Formula  Symmetry  System  Theory  V/N [A^3/atom]  experiment
cubic GeTe  Fm-3m, #225  under 2 GPa  PBEsol  24.8  GeTe (Fm-3m) at ambient pressure: volume 26.81 Å³/atom (diffraction)
NaSrSb  P63/mmc  +1% uniaxial strain along [1-100]  TPSSh  32.2  -
TiZrCN  P4/mmm, #123  -  optB88-vdW  11.4  -
YScTl2Se4  P1, #1  -  PET-MAD-S 1.6 (machine-learned potential)  27.7  -